DFT results

With PET-OMat-S (machine-learned potential), we obtain for PtGeSb [P21/c] a formation energy per atom of -0.43 eV atom⁻¹. With r²SCAN, we obtain for Ca2MgAsBi [Cmc21] a formation energy per atom of -1.08 eV atom⁻¹. With HSE, we obtain for SrSn2Te3 [P-3m1] a formation energy per atom of -0.79 eV atom⁻¹. With optB88-vdW, we obtain for Ta2NbMoSe8 [P-6m2] (remark: doubtful: it includes the strain energy of another functional's geometry) a formation energy per atom of -0.79 eV atom⁻¹. With WC, we obtain for Sr3NiAg [C2/m] (remark: doubtful: it includes the strain energy of another functional's geometry) a formation energy per atom of -0.09 eV atom⁻¹. Calculations on Nb4Ir4Ga2BiSb [I-4] with MACE-MPA-0+D3(BJ) (machine-learned potential) yield a formation energy per atom of -0.31 eV atom⁻¹. With SevenNet-0 (machine-learned potential), we obtain for Co2NiCu [R3m] a formation energy per atom of 0.06 eV atom⁻¹. With HSE, we obtain for Sn2HgBi2 [P-1] (remark: doubtful: it includes the strain energy of another functional's geometry) a formation energy per atom of 0.11 eV atom⁻¹. With GGA-PBEsol, we obtain for Mn2Pt6Ni [Fmmm] (remark: not the ground state) a formation energy per atom of -0.24 eV atom⁻¹. Calculations on CsUHfTe5 [Pmma] with PET-OMat-S (machine-learned potential) yield a formation energy per atom of -0.84 eV atom⁻¹. With GGA-PBEsol, we obtain for Ti4C2PSe [P-6m2] a formation energy per atom of -1.15 eV atom⁻¹. Calculations on Rb2K2Zn2SiGe [Amm2] with HSE yield a formation energy per atom of -0.06 eV atom⁻¹. Calculations on SrIrCoB2 [I-4m2] with DFT-LDA (remark: doubtful: it includes the strain energy of another functional's geometry) yield a formation energy per atom of -0.46 eV atom⁻¹. Calculations on Pd3Ge4 [R-3m] with HSE (remark: doubtful: it includes the strain energy of another functional's geometry) yield a formation energy per atom of -0.35 eV atom⁻¹. With GGA-PBEsol, we obtain for AgSnSiAs3 [P1] a formation energy per atom of 0.02 eV atom⁻¹. Calculations on BaSrF2 [R-3m] with r2SCAN-L (remark: doubtful: it includes the strain energy of another functional's geometry) yield a formation energy per atom of -3.00 eV atom⁻¹. Calculations on a free-standing 2D crystal of B7N4P3 [Cm] (layer count 1) with PET-MAD-S 1.6+D3(BJ) (machine-learned potential) yield a formation energy per atom of -0.43 eV atom⁻¹. With rev-vdW-DF2, we obtain for a free-standing 2D crystal of TiSn2Pt2Se10 [C2/m] (layer count 1) (remark: doubtful: it includes the strain energy of another functional's geometry) a formation energy per atom of -0.39 eV atom⁻¹. With DFT-LDA, we obtain for BeZnS2 [Pna21] (remark: doubtful: it includes the strain energy of another functional's geometry) a formation energy per atom of -1.03 eV atom⁻¹. With rev-vdW-DF2, we obtain for La4PoTe3 [Pm-3m] a formation energy per atom of -1.49 eV atom⁻¹. With GGA-PBEsol, we obtain for TiPtAuCu [I-4m2] a formation energy per atom of -0.51 eV atom⁻¹. Calculations on a free-standing 2D crystal of Hf2TiTe6 [R-3] (layer count 1) with HSE06+D3(BJ) (remark: doubtful: it includes the strain energy of another functional's geometry) yield a formation energy per atom of -0.71 eV atom⁻¹. Calculations on BaSi (barium monosilicide) [Pnma] with GGA-PBEsol yield a formation energy per atom of -0.49 eV atom⁻¹. Experiment gives BaSi (Cmcm) a formation enthalpy of -100.2 kJ/mol (powder, Knudsen effusion vapour pressures). With GGA-PBEsol, we obtain for BaSrCrO4 [P21/m] a formation energy per atom of -2.53 eV atom⁻¹.